First-principles data

MgCd2P2 (P-3m1) by HSE => computed smallest valence-to-conduction band separation at the same k-point 1.19 eV
defect chalcopyrite CdGa2Se4 (I-4) by HSE => computed smallest valence-to-conduction band separation at the same k-point 2.44 eV [experiment: smallest direct gap 2.43 eV (optical absorption)]
BiPSeS3 (P-1) by HSE => computed smallest valence-to-conduction band separation at the same k-point 2.48 eV
InSbO4 (Cmmm) by HSE => computed smallest valence-to-conduction band separation at the same k-point 2.60 eV, mass per unit volume 6.79 g/cm^3, decomposition energy ΔEd (compound minus competing phases) 22 meV per atom [experiment: InSbO4 (tetragonal, P42/mnm): density 6.89 g/cm³ (calculated from lattice parameters)]
SiSe2 (Pna21) by HSE => computed smallest valence-to-conduction band separation at the same k-point 3.17 eV
Pb2HgBr6 (C2/m) by HSE => computed smallest valence-to-conduction band separation at the same k-point 3.21 eV
RbNbO3 (C2/m) by HSE => computed smallest valence-to-conduction band separation at the same k-point 4.51 eV
K3TlF4 (I4/mmm) by HSE => computed smallest valence-to-conduction band separation at the same k-point 5.43 eV, mass per unit volume 4.06 g/cm^3, decomposition energy ΔEd (compound minus competing phases) 17 meV per atom
SnSeS (P2/m) by HSE => computed smallest valence-to-conduction band separation at the same k-point 1.71 eV
BaCu2O2 (C2/m) by r²SCAN => computed smallest valence-to-conduction band separation at the same k-point 0.61 eV
rucklidgeite (PbBi2Te4) (R-3m) by r2SCAN+rVV10 => computed smallest valence-to-conduction band separation at the same k-point 0.78 eV
AgBTe2 (I-42d) by HSE => computed smallest valence-to-conduction band separation at the same k-point 1.82 eV
CaRhH7 (Imm2) by HSE => computed smallest valence-to-conduction band separation at the same k-point 4.35 eV
H3AsO3 (R-3) by HSE => computed smallest valence-to-conduction band separation at the same k-point 5.51 eV
MgAl2S4 (Fd-3m) by HSE => computed smallest valence-to-conduction band separation at the same k-point 3.54 eV [experiment: MgAl2S4 (Pnma): optical gap 4.33 eV (at 13 K, by optical absorption, on a single crystal)]
NaAlO2 (Fd-3m) by r²SCAN => computed smallest valence-to-conduction band separation at the same k-point 2.03 eV